Q: What does r2SCAN give for AgLiCaS2 (I-4m2)?
A: The electron effective mass m* is 0.27 m0.

Task: estimate the r2SCAN result for B2SbAs (P-4m2, No. 115).
Answer: volume per atom 15.9 A^3/atom

Q: What does r2SCAN give for Nb3Zr2N5 (R-3m, No. 166)?
A: The density is 7.857 g/cm^3, the average nearest-neighbor distance ⟨d_NN⟩ is 2.232 Å, the lattice parameter along the a axis is 3.170 Å, the cell parameter along the c axis is 38.70 Å and the avg. NN distance at the Zr site (6 neighbors) is 2.257 Å.

Task: estimate the PET-OMat-S (machine-learned potential) result for SnHfS4 (P2_1/m, No. 11) (on the lattice of HfTiS4) (remark: without LO-TO splitting).
Answer: highest optical phonon frequency at Γ 361 cm-1

Q: What does optB88-vdW give for TiTaAl6 (C2/m)?
A: The ΔE_f is -0.37 eV atom⁻¹.

Task: estimate the LAK result for EuIn2Al2 (Imm2).
Answer: net magnetization 1.41 Bohr magnetons per atom

Q: What does r2SCAN give for Ni2Co2GeSi3 (Pm, No. 6) (-1.5% biaxial strain in the (001) plane)?
A: The density of states N(E) averaged over approximately E_F ± 0.2 eV is 0.344 states/eV per atom.

Q: What does AM05 give for PdAg2SiO4 (I-4m2, No. 119)?
A: The volume per atom is 11.7 A^3/atom.

Q: What does MACE-MPA-0 (machine-learned potential) give for CoMo (Pm-3m) (remark: not the ground state)?
A: The ΔE_f is 0.28 eV atom⁻¹.

Q: What does MACE-MPA-0 (machine-learned potential) give for TiZrSr2O6 (Fm-3m, No. 225) (-1% uniaxial strain along [001])?
A: The elastic strain energy is 1.137 meV per atom and the stress along the uniaxial loading direction (positive for tension) is -2.751 GPa.

Q: What does PBE give for CdV3N (Pm-3m, No. 221)?
A: The spin polarization around the Fermi energy is 6.82 %, the max. atomic spin moment m_s is 0.389 μB, the directionally averaged bare plasma frequency is 3.157 eV and the (ρλ)_avg over directions is 10.42 10⁻¹⁶ Ω m².

Task: estimate the PBEsol result for Li2AgAl (F-43m) (on the lattice of Li2AgIn).
Answer: average nearest-neighbor distance ⟨d_NN⟩ 2.806 Å and avg. NN distance at the Al site (8 neighbors) 2.806 Å

Task: estimate the PBE result for Zr2V (P-6m2).
Answer: density of states N(E) averaged over approximately E_F ± 0.2 eV 1.310 states/eV per atom

Q: What does PBEsol give for In2Li (P-3m1, No. 164)?
A: The frequency of the lowest Γ-point optical mode (negative values denote imaginary frequencies) is 39.34 cm-1.

Task: estimate the MACE-MPA-0 (machine-learned potential) result for rock salt nickelous oxide.
Answer: aggregate compressional wave velocity V_P 7.407 km s⁻¹, transverse sound velocity v_t of the polycrystalline aggregate 4.249 km s⁻¹ and elastic Debye temperature θ_D 661.4 K
When it is measured, the longitudinal speed of sound is 6.58 km/s (298 K), the transverse speed of sound is 3.65 km/s (298 K) and the Debye temperature is 595 K (single crystal, calorimetric, low-temperature specific heat).

Task: estimate the PBEsol result for VO2 (vanadium(IV) oxide) (Pnma, No. 62).
Answer: net magnetization 0.33 Bohr magnetons per atom

Task: estimate the HSE06@PBE result for ZnK4P2 (R-3m, No. 166).
Answer: calculated E_gap 1.62 eV

Q: What does PBE give for InBN2 (P-4m2, No. 115) (+1.5% uniaxial strain along [110], other dimensions held)?
A: The elastic strain energy is 2.061 meV per atom and the stress along the uniaxial loading direction (positive for tension) is 4.372 GPa.

Task: estimate the PBEsol result for a sheet of TiSTe.
Answer: average nearest-neighbor distance ⟨d_NN⟩ 2.516 Å, separation of the outermost nuclei along the surface normal 3.763 Å, lattice parameter along the a axis 3.420 Å, b 6.096 Å and d_avg (Ti site to first-shell neighbours) 2.404 Å

Task: estimate the LDA result for gamma-CuTi-type AgZr (remark: without LO-TO splitting).
Answer: highest optical phonon frequency at Γ 218 cm-1

Task: estimate the r2SCANh result for GaScO3 (R3).
Answer: calculated minimum vertical band gap 5.594 eV

Q: What does revPBE give for TaZrC2 (R-3m, No. 166)?
A: The density of states N(E) averaged over approximately E_F ± 0.2 eV is 0.280 states/eV per atom and the ⟨v_F⟩ is 7.303 10⁵ m/s.

Q: What does PBE give for CsCl-type ZnTi?
A: The volume per atom is 15.5 A^3/atom.

Q: What does PET-OMAD-S (machine-learned potential) give for NbZrHf2N4 (Cmmm, No. 65) (-1.5% uniaxial strain along [001])?
A: The volume per atom is 11.2 A^3/atom.